| Compound | Space group | System | Theory | Remark | Result | lab value |
|---|---|---|---|---|---|---|
| B₃PAsSb | P3m1, trigonal | - | TASK | - | me* 0.29 m₀ | - |
| V5Ni | Cmmm | at 3 GPa | HISS | - | DOS within ~0.2 eV of EF 0.742 states/eV per atom | - |
| InGa5B2Sb8 | R3m | - | r2SCAN | - | calculated density 5.635 g/cc; mean distance to the closest neighbouring atom 2.529 Å; cell length a 4.223 Å; length of lattice vector c 83.52 Å; average distance from the Sb site to its first coordination shell 2.595 Å | - |
| TaNi₂PO₇ | Cm, monoclinic | - | r2SCAN+rVV10 | not the ground state | largest on-site spin moment 1.703 μ_B | - |
| Nb₂Li₂Se₃S | P3m1, trigonal | - | HSE06 | - | lowest zone-center optical phonon frequency (negative if imaginary) 48.00 1/cm | - |
| Sr2Hf2ZrO8 | C2/m | - | PBEsol | - | polycrystalline longitudinal sound velocity 5.341 km s⁻¹; transverse elastic wave velocity in the polycrystal 2.783 km s⁻¹; elastic Debye temperature θD 375.9 K | - |
| Zn₂Hg₃SeTe₄ | R3m, rhombohedral | - | PET-OMAD-S (machine-learned potential) | - | Voigt–Reuss–Hill shear modulus 14.78 GPa; Hill-averaged Young's modulus 39.92 GPa; elastic constant C11 65.16 GPa; elastic constant C12 32.69 GPa; elastic constant C13 31.66 GPa; elastic constant C33 80.51 GPa | - |
| Ga₂CoSe₄ | I4̄2m, tetragonal | biaxially strained by -1.5% in the (001) plane | HSE06 | - | V/N 23.8 Å³ per atom | - |
| MoNbTi₂N₂ | P4mm, tetragonal | - | HSEsol | - | DOS within ~0.4 eV of EF 0.361 states/eV per atom | - |
| ZnZrSi | P6̄m2, hexagonal | - | HSE06 | - | formation enthalpy -0.57 eV per atom | - |
| BeZn3S2Se2 | Pm | - | HSE06 | - | calculated density 4.437 g/cc; mean distance to the closest neighbouring atom 2.282 Å; cell length a 6.310 Å; cell parameter along the b axis 3.819 Å; length of lattice vector c 6.637 Å; β angle of the conventional unit cell 90.07 degrees | - |
| NbAlO₄ | Cmmm, orthorhombic | ε_[100] = +3%, uniaxial | SCAN+rVV10 | - | E_strain 16.15 meV per atom; applied uniaxial stress (σ > 0 for tension) 16.94 GPa | - |
| SnSi₃ | Cmcm, orthorhombic | (001) biaxial strain, ε∥ = -3%, ε⊥ = 0 | PET-OMAD-S (machine-learned potential) | - | E_strain 23.47 meV per atom; average in-plane normal stress (+ tensile, − compressive) -5.751 GPa | - |
| In₆PAs₃Sb₂ | P3m1, trigonal | - | PBEsol | - | formation enthalpy -0.12 eV per atom | - |
| Zr₂ScSi | I4̄m2, tetragonal | lattice fixed to that of ScZr₂Al | r2SCAN | - | in-plane ρλ product 11.11 10⁻¹⁶ Ω m²; c-axis resistivity scaling figure of merit (ρ0λ) 20.46 10⁻¹⁶ Ω m² | - |
| CuLaAs | P6₃/mmc, hexagonal | lattice fixed to that of LaAgAs | r2SCAN | without LO-TO splitting | highest phonon wavenumber at q = 0 (without LO–TO splitting) 144 1/cm | - |
| Zn₂InZr | P4/mmm, tetragonal | - | LDA | - | V/N 17.2 Å³ per atom | - |
| Ga₄CdP₄Se | R3m, rhombohedral | - | r2SCAN | - | lowest zone-center optical phonon frequency (negative if imaginary) 37.36 1/cm | - |
| In2Ga3AsSb4 | R3m | - | r2SCAN | without LO-TO splitting | highest phonon wavenumber at q = 0 (without LO–TO splitting) 245 1/cm | - |
| InCoSi | P2₁/m, monoclinic | - | r2SCAN | - | V/N 15.4 Å³ per atom | - |
| Ta2NbVN4 | Pmm2 | - | HSE06 | - | calculated band-gap energy 0.00 eV | - |
| YGdAl4 | F-43m | - | r2SCAN | - | lowest zone-center optical phonon frequency (negative if imaginary) 134.6 1/cm | - |
| K₅H₄Cl | Immm, orthorhombic | lattice fixed to that of Rb₅H₄Cl | r2SCAN | - | mean distance to the closest neighbouring atom 3.016 Å; mean distance between the potassium site and the 6 closest atoms 3.092 Å | - |
| WSSe | R3m, rhombohedral | (0001) biaxial strain, ε∥ = +1.5%, ε⊥ = 0 | B3LYP | - | calculated band-gap energy 1.73 eV | WSSe (R3m): optical gap 1.84 eV (film, 1 layer, photoluminescence band centre) |
| D022 Al₃Ta | - | biaxially strained by +1% in the (001) plane | HISS+SOC | without LO-TO splitting | highest phonon wavenumber at q = 0 (without LO–TO splitting) 359 1/cm | - |
| Sn₂Al₂Se₃S | Fmm2, orthorhombic | - | r2SCAN | - | DOS within ~0.4 eV of EF 0.266 states/eV per atom | - |
| Hg₄SSe₃ | P4̄m2, tetragonal | - | Stillinger-Weber (force field) | - | bulk modulus B 55 GPa | - |
| Ca4Zn | I4/m | on the lattice of Sr4Zn | HSE06 | - | DOS within ~0.2 eV of EF 0.927 states/eV per atom | - |
| Ta3W2Nb | P4/mmm | - | HSE03 | without LO-TO splitting | highest phonon wavenumber at q = 0 (without LO–TO splitting) 206 1/cm | - |
| GaAlS₂F₂ | Pm, monoclinic | - | PET-MAD-S 1.6+D3(BJ) (machine-learned potential) | - | V/N 18.9 Å³ per atom | - |
| TiSiC₂ | P6₃mc, hexagonal | biaxially strained by -3% in the (101̄0) plane | MACE-MPA-0 (machine-learned potential) | - | V/N 11.2 Å³ per atom | - |
| Ta3NbTe8 | R-3m | - | HSE06+D3(BJ) | - | formation enthalpy -0.43 eV per atom | - |